rocksalt LiH by PBEsol → calculated smallest valence-to-conduction band gap at the same k-point 2.724 eV
Ta2O5 (I4/mmm) by HSE06@PBE → calculated smallest valence-to-conduction band gap at the same k-point 3.475 eV; vs measured: Ta2O5 (Amm2): band gap = 4.0 eV (powder, diffuse reflectance)
ZrTi3O8 (C222), strained +3.6% in shear between [100] and [010] by PBE (remark: doubtful: the cells may differ in a second way, such as a distortion that only some of them made, so their differences needn't come from the stated change) → hole effective mass m_h* harmonically averaged over directions 2.662 m_e, elastic strain energy 1.770 meV/atom, shear component of the stress tensor 1.402 GPa
cubic perovskite CsMgF3 by r2SCAN → polycrystalline Poisson's ratio ν (Hill average) 0.254, v_L (polycrystal) 5.230 km s⁻¹, transverse elastic wave velocity in the polycrystal 3.002 km s⁻¹, elastic Debye temperature θ_D 405.6 K
FeNiB2 (Pmn21), (001) plane strained biaxially by +2% by LDA → volume per atom 7.7 Å^3/atom
LiCaAlF6 (LiCAF) by PBE → lattice parameter along the a axis 5.072 Å, lattice constant c 9.759 Å, D_calc 2.871 g/cc, average nearest-neighbor distance 1.907 Å; vs measured: a = 4.996, c = 9.636 Å (diffraction), density = 2.99 g/cm³ (trigonal, 300 K)
GaN (P63/mmc) by PBE+D3(BJ) → volume per atom 9.9 Å^3/atom; vs measured: GaN (P63mc): volume = 11.52 Å³/atom (diffraction)
KRbSn2I6 (P4/mmm) by PET-OMat-S (machine-learned potential) → volume per atom 49.3 Å^3/atom
In3GaO6 (R3), -0.75% biaxial strain in the (0001) plane by PBEsol → volume per atom 11.8 Å^3/atom
KAs2 (Fd-3m) by LAK → volume per atom 24.6 Å^3/atom
trigonal Se (P3221), (0001) plane strained biaxially by +0.5% by MACE-MPA-0+D3(BJ) (machine-learned potential) (remark: doubtful: it relaxed to a cell whose proportions differ from the given one's by over 8%) → volume per atom 28.9 Å^3/atom; vs measured: unstrained Se (P3221): volume = 27.10 Å³/atom (diffraction)
InSbSe2Te, 2D sheet by PBEsol → workfunction 5.55 eV
ZnCdNi4O8 (F-43m) by PBE (remark: doubtful: it includes the strain energy of another functional's geometry) → formation energy per atom -0.87 eV per atom
BeBrCl (Pbam) by LDA → calculated smallest valence-to-conduction band gap at the same k-point 5.332 eV
GeSi2N4 (Pm), strained +2.25% in shear between [001] and [010] by HSE06@PBE → calculated smallest valence-to-conduction band gap at the same k-point 5.290 eV
BaCaTi2O6 (Imm2) by rigid-ion Morse (force field) (remark: doubtful) → softest optical mode frequency at q = 0 (negative if unstable) 45.21 1/cm
Cu3PS4 (Pmc21) by PBE+D3 → N(E) within ~0.4 eV of E_F 0.466 states/eV per atom
wurtzite ZnSe (P63mc), (0001) plane strained biaxially by +1% by PBE → elastic strain energy 1.358 meV/atom, mean biaxial stress (tension positive) 1.152 GPa
AlGaB2N4 (Amm2), +2% [001] uniaxial strain, lateral dimensions fixed by PW91 → hole effective mass m_h* harmonically averaged over directions 0.631 m_e
CoIrPAs (Pmm2) by MACE-MPA-0 (machine-learned potential) → volume per atom 14.6 Å^3/atom
Na2MgSiO4 (C2221) by r2SCAN → formation energy per atom -2.71 eV per atom
Mo3ReS5Se3 (Cm), (100) plane strained biaxially by +2.4% by PBE+D3(BJ) → longest center-to-vertex distance in the Mo coordination polyhedron 2.575 Å, strain perpendicular to the (100) plane -1.158 %
Ge3C2 (Imm2) by rev-vdW-DF2 → N(E) within ~0.2 eV of E_F 0.156 states/eV per atom
carobbiite (KF), uniaxial [001] strain of +1% by PBEsol (remark: without LO-TO splitting) → top zone-centre optical mode 186 1/cm; vs measured: unstrained KF (Fm-3m): highest zone-centre phonon = 185.8 cm⁻¹
MnCo (Pm-3m), (111) plane strained biaxially by -1.5% by LDA → volume per atom 10.6 Å^3/atom
Mn2V2GeSi (P4mm) by SevenNet-l3i5 (machine-learned potential) (remark: not the ground state; without LO-TO splitting) → top zone-centre optical mode 437 1/cm
RbLaAsCl (R3m), (0001) plane strained biaxially by +1% by PBEsol → strain perpendicular to the (0001) plane -0.898 %
BiMnSe3 (C2/m) by HSE06 → highest spin moment of any atom 3.695 μB
BaMnSb2 (I4/mmm), uniaxial [001] strain of -1.5% by optB86b-vdW → highest spin moment of any atom 3.559 μB; vs measured: BaMnSb2 (I4/mmm): ordered moment = 3.95 μB (for Mn, at 4 K, by neutron diffraction, on a single crystal)
Lu2TaNbO8 (C2) by PBE (remark: doubtful) → electron effective mass 3.07 m_e
SrIn2Ag (P4/mmm) by PBEsol → C13 42.16 GPa, C33 85.07 GPa, C44 29.10 GPa, polycrystalline Poisson's ratio ν (Hill average) 0.314, v_L (polycrystal) 3.200 km s⁻¹, transverse elastic wave velocity in the polycrystal 1.665 km s⁻¹
eta-AuSn4 (Ccce), -0.8% biaxial strain in the (010) plane by WC → N(E) within ~0.2 eV of E_F 0.458 states/eV per atom